| formula | space group | system | functional | remark | result | measured |
|---|---|---|---|---|---|---|
| rutile WO2 | P42/mnm | - | LDA | - | volume 11 Å³/atom | WO2 (P21/c): volume = 11.09 Å³/atom (diffraction) |
| CuSbS2 | C2/c | - | PET-OMAD-S (machine-learned potential) | - | frequency of the lowest Γ-point optical mode (negative values denote imaginary frequencies) -51.37 cm^-1 | - |
| Ta2Mo2O11 | R-3m | [11-20] axis strained uniaxially by +0.75% | PBE+D3(BJ) | - | mean ε_trans -0.332 % | - |
| HgBa2Ca2Cu3O8 | P4/mmm | - | r²SCAN | doubtful | N(E) within ~0.4 eV of E_F 0.145 states/eV per atom | - |
| Ni | Fm-3m | - | PBE | - | Debye temperature derived from elastic moduli 495.8 K | Debye temperature = 450 K (face-centered cubic, calorimetric, low-temperature specific heat) |
| Al2In2PAs2Sb | Pmm2 | - | PET-OMAD-S (machine-learned potential) | - | volume 26 Å³/atom | - |
| TiSiN2O | Cc | - | MACE-MPA-0 (machine-learned potential) | - | volume 14 Å³/atom | - |
| AuBr | - | sheet, +2% in-plane biaxial strain | PBEsol | - | calculated energy band gap 2.1 eV | - |